Simulation summary

* CdZnSSe (space group P3m1), -0.8% uniaxial strain along [0001]: PBEsol volume 23.4 Å³ per atom
* hexagonal Si2GeC (space group P6_3mc, No. 186), (0001) in-plane biaxial strain of +1.5%: GFN1-xTB (tight binding) volume 17.0 Å³ per atom
* monoclinic magnesium copper gallium oxide Mg4CuGaO6 (space group P2/m, No. 10), at a pressure of 4 GPa: PBEsol volume 9.3 Å³ per atom
* TaNbP2 (space group Imm2): RPBE volume 16.2 Å³ per atom
* cubic Hf3N4 (space group I-43d): PET-MAD-S 1.6 (machine-learned potential) volume 10.8 Å³ per atom; vs experiment: volume 10.75 Å³/atom (diffraction)
* hexagonal ordered W0.5Mo0.5Se2 (space group P-6m2, No. 187), (0001) in-plane biaxial strain of -1.5%: PET-MAD-S 1.6+D3(BJ) (machine-learned potential) volume 20.3 Å³ per atom
* Ba2ZrOsO6 (space group Fm-3m), at 1.5 GPa: MACE-MPA-0 (machine-learned potential) volume 14.2 Å³ per atom
* orthorhombic intermetallic MnCoPdNi (space group Pmmm, No. 47), (001) in-plane biaxial strain of -1%: MACE-MPA-0 (machine-learned potential) volume 12.7 Å³ per atom
* Mn2SeTe (space group P3m1): PET-OMat-S (machine-learned potential) (remark: not the ground state) volume 29.0 Å³ per atom
* orthorhombic barium strontium zirconium oxide BaSrZr2O6 (space group Amm2, No. 38), (010) in-plane biaxial strain of -3%: rigid-ion Morse (force field) (remark: doubtful) volume 14.0 Å³ per atom
* monoclinic intermetallic ScVMo2 (space group P2/m, No. 10): PET-MAD-S 1.6 (machine-learned potential) volume 16.2 Å³ per atom
* tetragonal intermetallic TaMoIn6 (space group P4/mmm, No. 123), (100) in-plane biaxial strain of +1%: PBE volume 21.2 Å³ per atom
* orthorhombic hafnium zirconium chromium nitride HfZrCrN3 (space group Imm2, No. 44): SevenNet-l3i5 (machine-learned potential) volume 11.1 Å³ per atom
* hexagonal GaN, (11-20) in-plane biaxial strain of +3%: PET-MAD-S 1.6 (machine-learned potential) volume 11.9 Å³ per atom; vs experiment: unstrained GaN (P63mc): volume 11.52 Å³/atom (diffraction)
* LiZn3B (space group P6/mmm), at 3 GPa: MACE-MPA-0 (machine-learned potential) volume 13.6 Å³ per atom
* MnCoSb4 (space group P2/m), -1% uniaxial strain along [100]: PBEsol volume 20.2 Å³ per atom